{"formula": "InGaSeTe", "case": "ultrathin sheet", "xc": "PBEsol+D3(BJ)", "remark": "doubtful", "ionization potential [eV]": 4.8}
{"formula": "tetradymite-type Sb2SeTe2", "sg": "R-3m", "case": "sheet, 1 layer", "xc": "HSE06", "ionization potential [eV]": 5.1}
{"formula": "ferroelectric LiNbO3", "sg": "R3c", "case": "(11-20) surface, 5.2 Å film", "xc": "HSE06@PBE", "ionization potential [eV]": 7.5}
{"formula": "AlN", "case": "(10-10) surface plane, 5.4 Å film", "xc": "r²SCAN", "ionization potential [eV]": 5.9, "lab value": "AlN (P63mc): ionisation energy = 9.5 eV (air-exposed epitaxial film, unchanged after sputter and anneal, synchrotron ARUPS)"}
{"formula": "trigonal Si2CGe", "sg": "P3m1", "case": "(11-20) surface plane, 6.9 Å film", "xc": "GGA-PBE", "ionization potential [eV]": 4.4}
{"formula": "beta-SiC", "case": "(110) surface plane, 9.2 Å film, hydrogen-capped", "xc": "HSE06@PBE", "ionization potential [eV]": 5.7}
{"formula": "chalcopyrite AgInSe2", "case": "(110) surface plane, 8.8 Å film", "xc": "PBE+D3(BJ)", "ionization potential [eV]": 5.6}
{"formula": "orthorhombic ordered InAs0.6Sb0.4", "sg": "Imm2", "case": "(100) surface plane, 9.0 Å film", "xc": "GGA-PBE", "ionization potential [eV]": 4.7}
{"formula": "rutile TiO2", "case": "(110) surface plane, 6.5 Å film", "xc": "r²SCAN+rVV10", "ionization potential [eV]": 7.8, "lab value": "ionisation energy = 7.67 eV (single crystal, (110) face, UPS work function plus XPS valence-band edge)"}
{"formula": "monoclinic ordered AlP0.2As0.8", "sg": "Cm", "case": "(010) surface plane, 8.0 Å film", "xc": "GGA-PBE", "ionization potential [eV]": 5.4}
{"formula": "orthorhombic Rb2S3", "sg": "Cmc2_1", "case": "(100) surface plane, 14.7 Å film", "xc": "GGA-PBE", "ionization potential [eV]": 4.5}
{"formula": "orthorhombic Ag2O3", "sg": "Fdd2", "case": "(010) surface plane, 9.7 Å film", "xc": "GGA-PBE", "ionization potential [eV]": 6.6}